Computed values

HSE06 hybrid DFT predicts that trigonal AgCu2Al2 in P3m1 has a volume of 15.3 Å3/atom. BLYP+D3 gives stannite copper cadmium tin selenide a volume of 24.9 Å3/atom. Measurements on Cu2CdSnSe4 (I-42m) find a volume of 24.26 Å³/atom (diffraction). rVV10 predicts that orthorhombic ordered Ge0.75Si0.25 in Pmma has a volume of 23.3 Å3/atom. PET-OMat-S (machine-learned potential) gives rhombohedral ordered Hg0.6Zn0.4Se0.4Te0.6 in R3m a volume of 31.5 Å3/atom. HSE06 hybrid DFT gives orthorhombic Co2Sn3Pb in Fmm2 a volume of 18.3 Å3/atom. r2SCAN meta-GGA gives orthorhombic ScSbO4 in Cmmm (+1.6% uniaxial strain along [010]) a volume of 12.1 Å3/atom. SevenNet-l3i5 (machine-learned potential) predicts that rhombohedral SrYAlGa3 in R3m has a volume of 21.6 Å3/atom. r2SCAN+rVV10+SOC gives monoclinic PtTeI2 in P21/m a volume of 32.9 Å3/atom.